- hexagonal GaTe: DFT (LDA) (remark: without LO-TO splitting) highest zone-center phonon frequency 291 cm-1; vs lab value: GaTe (P63/mmc): highest zone-centre phonon = 287 cm⁻¹ (by Raman spectroscopy, on a film)
- Ga2AlBP4 [P3m1, No. 156]: DFT-PBEsol (remark: without LO-TO splitting) highest zone-center phonon frequency 688 cm-1